Calculated properties

| crystal | space group | functional | band gap pressure coefficient [meV/GPa] | theoretical band-gap deformation potential dE_g/d ln V [eV] | theoretical V(∂E_g^dir/∂V) [eV] | bulk modulus −V(∂P/∂V) [GPa] | measured |
|---|---|---|---|---|---|---|---|
| Na2OsO4 | P-62m | r²SCAN | -6.3 | 0.44 | 0.17 | 70.2 | bulk modulus 42.8 GPa (hexagonal, powder, 300 K, high-pressure XRD equation of state) |